## Ga2 Si1 Te1 (I-42d)
DD-RSH-CAM results
theoretical direct band gap: 1.500 eV

## InGaAl2N4 (C2/m), at 7.5 GPa
GW (G₀W₀@HSE06) results
theoretical direct band gap: 4.024 eV

## Br3 Ca1 I1 K2 (Cm), +3% axial strain in the [010] direction
SCAN results
theoretical direct band gap: 4.279 eV

## K2SnF6 (P-31m)
HSE06 hybrid DFT results
theoretical direct band gap: 7.935 eV

## Mg5 O6 Zn1 (P-3m1)
WC results
theoretical direct band gap: 3.491 eV

## Al3 As5 Ga1 Tl1 (Imm2)
optB86b-vdW results
theoretical direct band gap: 0.485 eV

## ilmenite-type ZnSnO3 (R-3), +3.6% uniaxial strain along [0001]
WC results
theoretical direct band gap: 1.269 eV
lab value: unstrained ZnSnO3 (R-3): band gap 3.7 eV (powder, optical absorption)

## β-gallium selenide (P63/mmc)
GW (G₀W₀@r2SCAN) results
theoretical direct band gap: 2.206 eV
lab value: smallest direct gap 1.97 eV (powder, diffuse reflectance)

## B1 C1 Cs1 (P63/mmc)
r2SCAN meta-GGA results
remark: doubtful: the gap is so narrow that the bands may be crossed or inverted
theoretical direct band gap: 0.429 eV

## Ca2 La1 O6 Ta1 (R-3), under biaxial strain of -0.8% in the (0001) plane
HSE06 hybrid DFT results
theoretical direct band gap: 5.403 eV

## C5 Si3 Ti2 (P3m1)
DFT (PBEsol) results
theoretical direct band gap: 1.196 eV

## ZrSi2C3 (Pmm2)
HSE06 hybrid DFT results
theoretical direct band gap: 1.607 eV

## Ba1 Bi2 S4 (R-3m)
mBEEF results
theoretical direct band gap: 1.415 eV

## ScY2Ga2N5 (R3m), on the lattice of ScIn2Ga2N5
HSE06 hybrid DFT results
theoretical direct band gap: 2.844 eV

## Ga1 O3 Sb1 (R3m)
HSE06 hybrid DFT results
theoretical direct band gap: 4.684 eV

## Fe1 Ga1 Rh1 Zr1 (F-43m), at 3 gigapascals
HSE06 hybrid DFT results
theoretical direct band gap: 0.869 eV